Ga2In4As3Sb3 (space group P3m1, No. 156) was studied in GGA-PBEsol, where its elastic constant C44 equals 21.62 GPa, its Poisson's ratio (Hill average) equals 0.285, its Vickers hardness (empirical estimate) equals 3.761 GPa, its longitudinal speed of sound in a polycrystal equals 3.854 km/s, its transverse speed of sound in a polycrystal equals 2.114 km/s and its elastic Debye temperature equals 227.1 K.

wurtzite ZnO (space group P63mc) was studied in r²SCAN, where its volume equals 12 Å³ per atom. In experiments on ZnO (P63mc), the volume is 11.90 Å³/atom (298 K, diffraction).

Within GW (G₀W₀@HSE06), Pb3ZnSSe3 (space group Amm2, No. 38) (P = 2 GPa) is found to have a theoretical smallest direct gap of 0.748 eV.

Sc5Ag4Cd (space group P4/mmm, No. 123) was studied in r²SCAN, where its energy of formation equals -0.3 eV per atom.

Within r²SCAN, Pb6SSe4Te (space group P3m1, No. 156) (under biaxial strain of -2.4% in the (0001) plane) is found to have a volume of 29 Å³ per atom.

TiIrCuIn (space group F-43m) was studied in GGA-PBEsol, where its lowest optical phonon at the zone centre (negative if imaginary) equals 100.3 cm⁻¹.

Within r²SCAN, CsCl-type HfRu is found to have a density of 13.84 g/cm³, a mean distance to the nearest neighbour of 2.793 Å, a lattice constant a of 3.225 Å and a mean distance from the Hf site to its 8 nearest neighbours of 2.793 Å. When HfRu (Pm-3m) is measured, a = 3.225 Å (diffraction).

ScWMo4 (space group C2/m, No. 12) (+2% [001] uniaxial strain, lateral dimensions fixed) was studied in GGA-PBEsol, where its density of states within about 0.2 eV of the Fermi level equals 0.691 states/eV per atom, its energy relative to the unstrained cell equals 7.193 meV/atom and its uniaxial stress, positive in tension equals 7.182 GPa.

Within GGA-PBEsol, Ba2Sb2O7 (space group C2/m, No. 12) (using the Ba2As2O7 cell parameters) is found to have a hole mass (harmonic mean over directions) of 1.408 m_e.

Within LAK, ordered SrHf0.5Ti0.5O3 (space group Fm-3m, No. 225) (P = 10 GPa) is found to have a mean electron mass of 0.65 electron masses.

Within PET-OMat-S (machine-learned potential), Ta2CrRu (space group P4/mmm, No. 123) is found to have a shear modulus (Hill average) of 98.03 GPa, a Young's modulus (Hill average) of 258.5 GPa, an elastic constant C11 of 400.4 GPa, an elastic constant C12 of 157.6 GPa, an elastic constant C13 of 151.8 GPa and an elastic constant C33 of 412.1 GPa.

Within LDA, ordered Zr0.25Ti0.75Se2 (space group R-3m, No. 166) is found to have a theoretical band gap of 0.0 eV.